ordered YIn₀.₅Ga₀.₅O₃ (R3) (under 16 GPa pressure) was studied in r²SCAN, where its a-axis length equals 5.421 Å, its c-axis lattice parameter equals 13.91 Å, its density ρ equals 6.451 g/cm^3, its average nearest-neighbor distance equals 2.019 Å, its shortest center-to-vertex distance in the O coordination polyhedron equals 1.948 Å and its maximum distance from O to its first-shell neighbors equals 2.359 Å.
Within PBE+U, MnCr₃Co₂O₈ (R3̄m) is found to have an a-axis length of 5.998 Å and a c-axis lattice parameter of 14.70 Å.
MgCo2O4 (Pmmn) (-2.4% biaxial strain in the (100) plane) was studied in r²SCAN, where its a-axis length equals 5.621 Å, its lattice parameter b equals 9.691 Å, its c-axis lattice parameter equals 4.697 Å, its density ρ equals 5.352 g/cm^3, its average nearest-neighbor distance equals 1.896 Å and its shortest center-to-vertex distance in the Mg coordination polyhedron equals 1.999 Å.
As measured, Ta2Si (I4/mcm) has a = 6.157, c = 5.039 Å (Al2Cu type, tetragonal) and a density of 13.5 g/cm³ (C16, calculated from lattice constants). Within PBEsol, ditantalum silicide (I4/mcm) is found to have an a-axis length of 6.144 Å, a c-axis lattice parameter of 5.045 Å, a density ρ of 13.60 g/cm^3 and an average nearest-neighbor distance of 2.590 Å.
ordered W₀.₅Mo₀.₅N (P3̄m1) (+1% (112̄0) biaxial strain) was studied in PBEsol, where its a-axis length equals 2.845 Å, its c-axis lattice parameter equals 5.745 Å, its density ρ equals 12.80 g/cm^3, its average nearest-neighbor distance equals 2.174 Å, its shortest center-to-vertex distance in the W coordination polyhedron equals 2.172 Å and its maximum distance from W to its first-shell neighbors equals 2.175 Å.
TlFe₃Se₃ (P6₃/m) (FM) was studied in PBE, where its a-axis length equals 8.946 Å, its c-axis lattice parameter equals 4.199 Å, its density ρ equals 6.949 g/cm^3 and its average nearest-neighbor distance equals 2.574 Å.
Si₂CGe (Cm) (+1% (010) biaxial strain) was studied in PBEsol, where its a-axis length equals 12.72 Å, its lattice parameter b equals 3.414 Å, its c-axis lattice parameter equals 6.182 Å, its density ρ equals 3.848 g/cm^3, its average nearest-neighbor distance equals 2.046 Å and its shortest center-to-vertex distance in the Ge coordination polyhedron equals 2.282 Å.
ordered WSe₁.₂₅Te₀.₇₅ (P3m1) was studied in PBE+D3(BJ), where its a-axis length equals 3.360 Å, its c-axis lattice parameter equals 26.30 Å, its density ρ equals 9.770 g/cm^3, its average nearest-neighbor distance equals 2.588 Å, its shortest center-to-vertex distance in the Se coordination polyhedron equals 2.543 Å and its maximum distance from Se to its first-shell neighbors equals 2.552 Å.
Within PBEsol, Ga₂In₄PAs₅ (P3m1) (under 1.5 GPa pressure) is found to have an a-axis length of 4.148 Å, a c-axis lattice parameter of 20.40 Å, a density ρ of 5.487 g/cm^3, an average nearest-neighbor distance of 2.508 Å, a shortest center-to-vertex distance in the Ga coordination polyhedron of 2.345 Å and a maximum distance from Ga to its first-shell neighbors of 2.507 Å.
ordered In₀.₂₅Ga₀.₇₅P₀.₇₅Sb₀.₂₅ (Pmm2) (+2.4% uniaxial deformation along [100]) was studied in PBE, where its a-axis length equals 4.159 Å, its lattice parameter b equals 8.246 Å, its c-axis lattice parameter equals 5.709 Å, its density ρ equals 4.569 g/cm^3, its average nearest-neighbor distance equals 2.455 Å and its shortest center-to-vertex distance in the P coordination polyhedron equals 2.391 Å.
Experimentally, ZnCo3N (Pm-3m) has a = 3.764 Å. Within PBE, antiperovskite ZnCo₃N (FM) is found to have an a-axis length of 3.741 Å, a density ρ of 8.126 g/cm^3 and an average nearest-neighbor distance of 2.025 Å.
Within PBEsol, MoLiSO (R3m) (under 15 GPa pressure) is found to have an a-axis length of 2.886 Å, a c-axis lattice parameter of 17.48 Å, a density ρ of 5.964 g/cm^3, an average nearest-neighbor distance of 2.084 Å, a shortest center-to-vertex distance in the O coordination polyhedron of 1.910 Å and a maximum distance from O to its first-shell neighbors of 2.177 Å.